Computed values

Within r²SCAN, TiFeB6 [Pmn21] is found to have a volume of 7.7 Å³ per atom.

Within r2SCAN+rVV10, V2O5·3H2O [P1] is found to have a volume of 9.7 Å³ per atom.

Within r²SCAN, Rb2Rh2Cu4P5 [I4/mmm] is found to have a volume of 19.2 Å³ per atom.

Tl2SrSb4O12 [R-3] was studied in r2SCAN+rVV10, where its volume equals 15.9 Å³ per atom.

Within r2SCAN+rVV10, Ba3(O2)7 [Amm2] is found to have a volume of 14.9 Å³ per atom.

Within r2SCAN+rVV10, clinopyroxene ZnSiO3 [C2/c] is found to have a volume of 10.9 Å³ per atom. Measurements on it find a volume of 11.05 Å³/atom (diffraction).

Within r2SCAN+rVV10, Cd5I8 [P2/m] is found to have a volume of 37.5 Å³ per atom.

Na20Ag3BiGe8Se28 [P2] was studied in HSEsol, where its volume equals 25.3 Å³ per atom.